Computed values

Within MACE-MPA-0 (machine-learned potential), V_{As}[0] (8-fold site) in tetragonal RbZn4As3 (rubidium zinc arsenide) [P4/mmm] (32-atom supercell, referenced to the pure elements) is found to have a formation energy E_f of 1.32 eV.
The (110) surface of RuAl2 [I4/mmm] (8.9 Å film) was studied in PET-MAD-S 1.6 (machine-learned potential), where its surface energy σ equals 1.91 J m⁻².
A 2D form of trigonal HfSeTe [P3m1] (number of layers: 3) was studied in DFT-PBE (remark: doubtful), where its work function equals 4.31 eV.
Within DFT-PBE, Al2InN3 [Cmc21] is found to have a polycrystalline shear modulus in the Voigt-Reuss-Hill approximation of 94.97 GPa, a polycrystalline Young's modulus (Hill) of 239.8 GPa, an excess enthalpy over a mechanical mixture of P63mc InN and P63mc AlN of 11.57 meV atom⁻¹, a νH of 0.262, a Vickers hardness HV from an empirical formula of 14.34 GPa and a polycrystalline longitudinal sound velocity of 7.840 km s⁻¹.
Within DFT (LDA), monoclinic intermetallic CdAl5 (001) [P2/m] (d_slab = 21.6 Å) (remark: doubtful: it includes the strain energy of another functional's geometry) is found to have a surface energy σ of 0.98 J m⁻².
Within DFT-PBE, rhombohedral Bi4Te2Se (11-20) [R-3m] (d_slab = 4.4 Å) is found to have a calculated energy gap of 0.00 eV.
Within optB88-vdW, Mn substituting for Mg in CaMg4Y [F-43m] (1 in 16) (remark: doubtful: it includes the strain energy of another functional's geometry) is found to have a substitution energy of 0.99 eV.
A neutral He interstitial in ThAu2 [P6/mmm] (36-atom cell, Th-rich) was studied in MACE-MPA-0 (machine-learned potential), where its formation energy E_f equals 0.54 eV.
A neutral Nb vacancy in ZrNb2TaSi8 [C222] (36-atom cell, from the pure elements) was studied in DFT-PBE, where its formation energy E_f equals 3.70 eV.
Within optB88-vdW, monoclinic ordered Hf0.6Zr0.4N [C2/m] is found to have a formation energy of -2.11 eV/atom.
rhombohedral ScTe2Sb3Se (11-20) [R3m] (d_slab = 10.4 Å) was studied in DFT-PBEsol, where its work function equals 4.19 eV.
β-disodium disulfide (11-20) (d_slab = 11.3 Å) was studied in DFT-PBE, where its ionisation energy equals 4.17 eV.
Within DFT-PBEsol, löllingite-type ruthenium diarsenide (remark: doubtful) is found to have a calculated widest DOS gap near the Fermi level EF of 0.497 eV and a calculated ε(lowest unoccupied) − ε(highest occupied) of 0.497 eV. In experiments on it, the band gap is 0.8 eV (powder, 300 K, optical reflectance).
Within PBE0@PBE, zincblende Si0.5Ge0.5 (110) (hydrogen-terminated film, 11.8 Å thick) is found to have an E_vac − E_CBM of 2.93 eV.
Pd_{Ru} (next to 8 Al and 2 Co) in tetragonal intermetallic Ru2CoCuAl8 [P4/mmm] (substituted fraction x = 1/8) was studied in r2SCAN+rVV10, where its mean density of states in a window of roughly ±0.4 eV centred on EF equals 0.331 states/eV per atom.
P_{S} (site 4 of 4) in 6R-tantalum disulphide [R3m] (substituted fraction x = 1/16) was studied in rVV10, where its mean density of states in a window of roughly ±0.4 eV centred on EF equals 0.531 states/eV per atom.
VTaC2 [P4/mmm] was studied in SevenNet-0 (machine-learned potential) (remark: without LO-TO splitting), where its ω_max(Γ) equals 576 cm-1.
Sb_{Si} (site 2 of 2) in trigonal MoSiC2 [P3m1] (substituted fraction x = 1/8) was studied in DFT-PBEsol, where its substitution energy equals 2.83 eV.
B_{N} in hexagonal zirconium(III) nitride (ZrN) [P6_3/mmc] (doped at 1 in 18, biaxially strained by +0.8% in the (0001) plane) was studied in optB88-vdW, where its mean density of states in a window of roughly ±0.4 eV centred on EF equals 0.285 states/eV per atom.
Within DFT-PBEsol, V_{Na}[0] in cubic CsRbNaScF6 [F-43m] (supercell of 40 atoms) is found to have a net spin magnetization integrated over the cell of 1 μ_B and a largest local magnetic moment (spin contribution) of 0.072 μ_B.
Within DFT-r2SCAN, FeB-type YNi (010) [Pnma] (d_slab = 6.1 Å) (remark: doubtful: it includes the strain energy of another functional's geometry) is found to have a surface energy σ of 1.38 J m⁻².
Within DFT-PBEsol, Cl_{O} in orthorhombic disilicon dinitride oxide (Si2N2O) [Cmc2_1] (substituted fraction x = 1/6) is found to have a net spin magnetization integrated over the cell of 1 μ_B and a largest local magnetic moment (spin contribution) of 0.157 μ_B.
Within HSE06@PBE, a (11-20) slab of trigonal MgHgZnS3 (magnesium mercury zinc sulfide) [P3m1] (d_slab = 7.9 Å) is found to have an ionisation energy of 6.73 eV.
Within DFT-PBEsol, Heusler Co2NiGe (110) [Fm-3m] (d_slab = 4.0 Å) is found to have a work function of 4.79 eV.
monoclinic ordered SnSe1.25S0.75 [Cm] was studied in SevenNet-l3i5 (machine-learned potential), where its transverse acoustic velocity vT in polycrystalline form equals 1.746 km s⁻¹ and its Debye temperature from elastic constants equals 193.2 K.
tetragonal lanthanum carbide was studied in DFT-PBE, where its formation energy equals -0.20 eV/atom. In the lab, it shows a formation enthalpy of -17 kcal/mol, or -0.246 eV/atom (298 K).
D022 titanium trialuminide [I4/mmm] was studied in DFT (LDA), where its mean density of states in a window of roughly ±0.2 eV centred on EF equals 0.439 states/eV per atom and its Fermi velocity averaged over the Fermi surface equals 4.566 10⁵ m/s.
Within DFT-PBE, Si4Ge3Sn [Pm] (under +0.75% of biaxial strain in the (100) plane (on the ordered crystal's own axes)) is found to have a calculated ε(lowest unoccupied) − ε(highest occupied) of 0.000 eV.
A neutral Ga vacancy in GaAl2BAs4 [Pm] (32-atom cell, from the pure elements) was studied in DFT-PBE, where its formation energy E_f equals 2.71 eV.
Within DFT-PBEsol, a (11-20) slab of rhombohedral BaHfO2 (barium hafnium oxide) [R3m] (d_slab = 7.3 Å) is found to have a mean density of states in a window of roughly ±0.2 eV centred on EF of 0.671 states/eV per atom.
V_{La}[0] in tetragonal LaMn2Ge2 (lanthanum manganese germanide) [I4/mmm] (supercell of 25 atoms) was studied in PW91, where its mean density of states in a window of roughly ±0.4 eV centred on EF equals 0.767 states/eV per atom, its near-EF spin polarization equals -28.50 %, its net spin magnetization integrated over the cell equals 20.13 μ_B and its largest local magnetic moment (spin contribution) equals 2.197 μ_B.
monoclinic intermetallic Pt3Ni4 [C2/m] was studied in PET-OMat-S (machine-learned potential), where its frequency of the lowest Γ-point optical mode (negative values denote imaginary frequencies) equals 88.64 cm-1.